First-principles data

Q: What does SevenNet-0 (machine-learned potential) give for ilmenite nickel titanium oxide (space group R-3)?
A: The atomic volume is 10.4 Å³ per atom.
When it is measured, the volume is 10.08 Å³/atom (diffraction).

Q: What does PET-OMat-S (machine-learned potential) give for TiSi4C5 (space group R3m) (+1% [1-100] uniaxial strain)?
A: The strain-induced change in total energy is 1.229 meV/atom and the uniaxial stress (tension positive) is 3.626 GPa.

Q: What does TPSS give for La3Sb2Te (space group P-3m1) (remark: doubtful: it includes the strain energy of another functional's geometry)?
A: The ΔHf is -1.45 eV atom⁻¹.

Q: What does TM give for L12 Cu3Pt?
A: The density of states within about 0.2 eV of the Fermi energy is 0.475 states/eV per atom.

Task: estimate the non-SCC DFTB+LJ (tight binding) result for C30H20 (space group P-1).
Answer: theoretical minimum direct energy gap 1.873 eV

Task: estimate the r2SCAN result for Cd2Hg2ZnSe5 (space group I-4m2) (+2% uniaxial strain along [001]).
Answer: atomic volume 28.0 Å³ per atom

Task: estimate the HSE06+D3 result for Al2Mg2Se5 (space group P-3m1).
Answer: unit cell dimension a 3.860 Å, c-axis lattice parameter 16.13 Å, crystallographic density Dx 3.969 g cm⁻³, mean nearest-neighbour distance 2.451 Å, shortest center-to-vertex distance in the Se coordination polyhedron 2.282 Å and largest Se–ligand distance in the first coordination shell 2.732 Å
Measurements on it find a = 3.88 Å.

Q: What does DSH+SOC give for NaKRbSb (space group P-6m2)?
A: The theoretical minimum direct energy gap is 1.119 eV.

Q: What does r2SCAN give for Ni2ZrSnO6 (space group R3) (spins ferromagnetic)?
A: The unit cell dimension a is 5.224 Å, the c-axis lattice parameter is 14.19 Å, the crystallographic density Dx is 6.289 g cm⁻³ and the mean nearest-neighbour distance is 2.039 Å.

Q: What does PBEsol give for Ni2Y2CGe2 (space group C2/m) (at 16 GPa)?
A: The density of states within about 0.2 eV of the Fermi energy is 0.712 states/eV per atom.

Task: estimate the SOGGA11 result for BeHg3S4 (space group Amm2).
Answer: lowest zone-center optical phonon frequency (negative if imaginary) 19.23 cm^-1

Task: estimate the PBEsol+SOC result for Ga5CoU (space group P4/mmm).
Answer: atomic volume 16.5 Å³ per atom
As measured, Ga5CoU (P4/mmm) has a volume of 17.24 Å³/atom (diffraction).

Q: What does r2SCAN+D3(BJ)-ATM give for C6F4I2 (space group P21/c)?
A: The average electron effective mass is 0.78 m_0.

Q: What does HSE06 give for SiGe (space group P-4m2) ((100) biaxial strain, ε = +1%)?
A: The atomic volume is 21.7 Å³ per atom.

Q: What does HSE06 give for pseudobrookite-type magnesium dititanate?
A: The unit cell dimension a is 3.719 Å, the b-axis length is 9.706 Å, the c-axis lattice parameter is 10.00 Å, the crystallographic density Dx is 3.679 g cm⁻³ and the mean nearest-neighbour distance is 1.881 Å.
Measurements on it find a = 3.739, b = 9.719, c = 10.016 Å (powder XRD, on the paper's own axes) and a density of 3.66 g/cm³.

Q: What does SCAN give for Ru2CaSrO6 (space group P4/mmm) (remark: doubtful: the run may have ended in a false, metastable or unconverged electronic or spin state)?
A: The atomic volume is 11.9 Å³ per atom.

Q: What does PBEsol give for GaHg2LiTe4 (space group I-42m)?
A: The ΔHf is -0.36 eV atom⁻¹.

Q: What does PET-OMat-S (machine-learned potential) give for Sn5S2SeTe2 (space group C2/m)?
A: The bulk modulus K is 45 GPa.

Q: What does HSE06 give for Al12W2NbTi (space group Pmmm)?
A: The ΔHf is -0.33 eV atom⁻¹.

Task: estimate the HSE06 result for manganese monogermanide (space group P6/mmm) (ferromagnetic (0001) sheets with alternating magnetization).
Answer: theoretical bandgap 0.00 eV
As measured, MnGe (P213) has a band gap of 0 eV (a metal, no gap).

Task: estimate the PET-OMAD-S (machine-learned potential) result for Li4Zn3 (space group R-3m) (started as R-3m).
Answer: atomic volume 14.7 Å³ per atom

Q: What does N12 give for ZrSc2Cd (space group P4/mmm) ((001) biaxial strain, ε = +0.75%)?
A: The atomic volume is 22.4 Å³ per atom.

Q: What does rev-vdW-DF2 give for CdGeO2 (space group Cm) (remark: doubtful: it relaxed to a cell whose proportions differ from the given one's by over 8%)?
A: The atomic volume is 13.9 Å³ per atom.

Task: estimate the HSE06 result for ZnPb4Se5 (space group R-3m).
Answer: theoretical minimum direct energy gap 0.654 eV